Calculated properties

When Mo1 S2 Se2 W1 (P3m1) ((0001) in-plane biaxial strain of -2.4%) is calculated with PET-OMat-S+D3(BJ) (machine-learned potential), the strain energy is 16.94 meV/atom and the mean in-plane stress σ∥ (positive = tensile) is -6.341 GPa.

When Hf1 O4 Ti1 (P-4m2) (9 GPa) is calculated with LDA, the CBM effective mass is 0.91 m_0.

We ran PET-MAD-S 1.6 (machine-learned potential) on Ir1 Rh2 (P-3m1) ((0001) in-plane biaxial strain of -1.6%) and found that its cell volume per atom is 14 Å³/atom.

We ran GGA-PBE on Ge1 Si1 (P3m1) ((0001) in-plane biaxial strain of -0.8%) and found that its computed min. direct gap is 0.499 eV.

When Al1 Ge1 In1 (P63/mmc) (8 GPa) is calculated with GGA-PBEsol (remark: doubtful), the D(E) averaged from about 0.2 eV below to about 0.2 eV above EF is 0.476 states/eV per atom.

When As6 Fe6 Sr1 Tm2 (Immm) is calculated with GGA-PBE, the unit-cell parameter a is 3.983 Å, the lattice constant b is 10.16 Å and the unit cell dimension c is 11.98 Å.

When NbCoAl (Amm2) (-0.5% uniaxial strain along [010]) is calculated with GGA-PBE, the computed Eg is 0.0 eV.

When bcc Fe (Im-3m) is calculated with GGA-PBE, the total density of states (TDOS) at EF is 1.001 states/eV per atom, the mean carrier speed at the Fermi energy is 3.969 10⁵ m/s, the spin polarization around the Fermi energy is 49.97 % and the highest spin moment of any atom is 2.226 μ_B. In experiments on it, the ordered moment is 2.175 μB (α, for Fe, 300 K, spin moment).

We ran r²SCAN on Hg1 Y1 (Pm-3m) (in the CaHg lattice) and found that its elastic constant C44 is 35.14 GPa, its VRH Poisson's ratio is 0.296, its vL (polycrystal) is 3.292 km/s, its isotropic aggregate VS is 1.773 km/s and its ΘD (elastic) is 197.6 K.

We ran GFN1-xTB (tight binding) on Ga1 P1 and found that its cell volume per atom is 23 Å³/atom. Experimentally, it has a volume of 20.24 Å³/atom (diffraction).

We ran r²SCAN on Al1 Ga1 In2 S6 (P-6m2) and found that its ΘD (elastic) is 347.9 K.

We ran PBE+D3(BJ) on Ge1 S5 Se3 Sn3 (Pm) ((001) in-plane biaxial strain of +1.6%) and found that its cell volume per atom is 23 Å³/atom.

We ran GGA-PBEsol on Al1 O3 Y1 (R32) and found that its G_VRH is 77.88 GPa, its VRH Young's modulus is 204.5 GPa, its elastic constant C11 is 322.1 GPa, its elastic constant C12 is 154.9 GPa and its elastic constant C13 is 122.3 GPa.

We ran GGA-PBE on Al2PAs (R3m) (+0.75% biaxial strain in the (11-20) plane) and found that its cell volume per atom is 22 Å³/atom.

When a sheet of Se4 V1 W1 is calculated with GGA-PBE, the net magnetization is 0.1 Bohr magnetons per atom.

When Ge-III (+0.75% [110] uniaxial strain) is calculated with GFN1-xTB (tight binding), the strain energy is 0.352 meV/atom and the axial stress under uniaxial loading (tensile positive) is 0.674 GPa.

We ran PET-MAD-S 1.6+D3(BJ) (machine-learned potential) on Mo1 Se8 W3 (Imm2) ((010) in-plane biaxial strain of -2%) and found that its cell volume per atom is 20 Å³/atom.

We ran LDA on Heusler Ni2MnSn (Fm-3m) (+1.6% biaxial strain in (111), no Poisson relaxation) and found that its D(E) averaged from about 0.2 eV below to about 0.2 eV above EF is 0.703 states/eV per atom, its mean carrier speed at the Fermi energy is 4.051 10⁵ m/s, its spin polarization around the Fermi energy is -30.48 %, its highest spin moment of any atom is 3.275 μ_B, its strain energy is 8.121 meV/atom and its mean in-plane stress σ∥ (positive = tensile) is 6.266 GPa.

We ran GGA-PBEsol on O6 Sn2 Ti1 Zr1 (R3m) and found that its ΔEf is -2.4 eV/atom.

When 3R-MoSe2 ((0001) in-plane biaxial strain of -0.75%) is calculated with rev-vdW-DF2, the cell volume per atom is 21 Å³/atom.

When LuGdO3 (P3m1) (on the lattice of LaGdO3) is calculated with GGA-PBEsol, the net magnetization is 1.4 Bohr magnetons per atom.

We ran r²SCAN on N1 Nb1 Ta1 (Cm) (+0.8% [100] uniaxial strain) and found that its D(E) averaged from about 0.2 eV below to about 0.2 eV above EF is 0.344 states/eV per atom, its strain energy is 0.891 meV/atom and its axial stress under uniaxial loading (tensile positive) is 2.870 GPa.

We ran SCAN on N1 Nb1 (Fm-3m) and found that its cell volume per atom is 11 Å³/atom. Experiment gives it a volume of 10.47 Å³/atom (diffraction).

We ran vdW-DF2 on B3 In1 N4 (P-43m) and found that its direction-averaged hole mass mh (harmonic mean) is 0.809 m_0, its G_VRH is 128.9 GPa, its VRH Young's modulus is 325.3 GPa, its elastic constant C11 is 404.5 GPa and its elastic constant C12 is 139.3 GPa.

When B2 MnPd (Pm-3m) is calculated with GGA-PBEsol (remark: not the ground state), the unit-cell parameter a is 3.073 Å, the density is 9.233 g cm⁻³, the average nearest-neighbour interatomic distance is 2.661 Å and the minimum nearest-neighbour distance for Pd is 2.661 Å. Measurements on it find a = 3.16 Å (β, CsCl type, approximate).

When Ga4 O8 Sn1 (C2/m) is calculated with GFN1-xTB (tight binding), the B0 is 108 GPa.

We ran HSE on WZ AlAs (in the GaAs lattice) and found that its computed Eg is 2.4 eV. In experiments on unstrained AlAs (F-43m), the band gap is 2.16 eV.

We ran PBEsol+D3 on In2PSb (R3m) and found that its D(E) averaged from about 0.2 eV below to about 0.2 eV above EF is 0.054 states/eV per atom.

We ran MACE-MPA-0 (machine-learned potential) on Se5 Sr2 Te1 Zr2 (Amm2) (remark: without LO-TO splitting) and found that its highest Γ-point phonon frequency is 230 cm-1.

When Mo1 O6 Tl2 (P-31m) is calculated with GGA-PBEsol, the ΘD (elastic) is 363.5 K.

When C1 Co1 Lu1 Mn3 (P6/mmm) is calculated with GGA-PBE, the unit-cell parameter a is 5.066 Å and the unit cell dimension c is 6.812 Å.

We ran GW (G0W0@PBE) on Al2 La1 O6 Y1 (P4/mmm) and found that its computed Eg is 4.6 eV.